{"formula": "Al2Se5", "sg": "I4/m", "case": "+1% biaxial strain in the (001) plane, other dimensions held", "xc": "r2SCAN+D3(BJ)-ATM", "energy relative to the unstrained cell [meV/atom]": 0.789, "mean in-plane stress, positive in tension [GPa]": 0.497}
{"formula": "Zr4AsC2S", "sg": "P-6m2", "case": "at the lattice parameters of Zr4AsN2S", "xc": "HSE06", "calculated band gap [eV]": 0.00}
{"formula": "NbRuPtCu", "sg": "Pmmm", "xc": "PBEsol+DMFT", "largest lasting moment of a d shell in the paramagnet [μB]": 0.044, "largest instantaneous moment of a d shell [μB]": 1.705, "mass enhancement of the quasiparticles": 1.092}
{"formula": "GeNb2GaSb2", "sg": "P-4m2", "xc": "r2SCAN", "energy of formation [eV/atom]": -0.38}
{"formula": "In4SnO8", "sg": "C2/m", "case": "-0.8% uniaxial strain along [001]", "xc": "PBEsol", "remark": "doubtful: the cell may not be fully relaxed", "energy relative to the unstrained cell [meV/atom]": 0.409, "uniaxial stress, positive in tension [GPa]": -0.347}
{"formula": "Ti4ZrN4", "sg": "I4/m", "case": "-4.5% biaxial strain in the (001) plane", "xc": "MACE-MPA-0 (machine-learned potential)", "lowest optical phonon at the zone centre (negative if imaginary) [cm⁻¹]": 171.2}
{"formula": "Ta2TiB6", "sg": "P6/mmm", "xc": "HSE06", "density of states within about 0.2 eV of the Fermi level [states/eV per atom]": 0.213}
{"formula": "InMoO4F", "sg": "C2/m", "case": "1.5 GPa", "xc": "HSE06+BSE", "binding energy of the lowest direct exciton [eV]": 1.960, "energy of the lowest bright exciton [eV]": 4.023, "refractive index at 589 nm with excitons": 1.873}
{"formula": "ordered Sr0.5Ca0.5O", "sg": "Pnma", "xc": "PBEsol", "calculated band gap [eV]": 3.13}
{"formula": "Zr2Zn2GaSn", "sg": "P-6m2", "case": "at the lattice parameters of Zr2Zn2GaAl", "xc": "r2SCAN", "resistivity times mean free path, ρλ (along c) [10⁻¹⁶ Ω m²]": 8.736}
{"formula": "MgV2I6", "sg": "C2/m", "xc": "PET-OMat-S+D3(BJ) (machine-learned potential)", "volume [Å³/atom]": 31.5}
{"formula": "TiRu", "sg": "Pnma", "xc": "r2SCAN+rVV10", "volume [Å³/atom]": 14.7, "lab value": "TiRu (Pm-3m): volume = 14.42 Å³/atom (diffraction)"}
{"formula": "TaNb2B6", "sg": "R-3m", "xc": "PET-OMAD-S (machine-learned potential)", "remark": "without LO-TO splitting", "top optical phonon [cm-1]": 778}
{"formula": "MoSiN2", "sg": "P3m1", "case": "at the lattice parameters of MoAlN2", "xc": "r2SCAN", "mean distance to the nearest neighbour [Å]": 1.843, "mean distance from the Si site to its 4 nearest neighbours [Å]": 1.782}
{"formula": "MnPd5", "sg": "P-62m", "case": "+6.75% shear strain between [1-100] and [11-20]", "xc": "LDA", "remark": "not the ground state", "net moment [μB/atom]": 0.76}
{"formula": "Xe", "sg": "P63/mmc", "case": "at 3 GPa", "xc": "sX-LDA", "calculated smallest direct gap [eV]": 7.176, "lab value": "Xe (solid, Fm-3m) at ambient pressure: band gap = 9.33 eV"}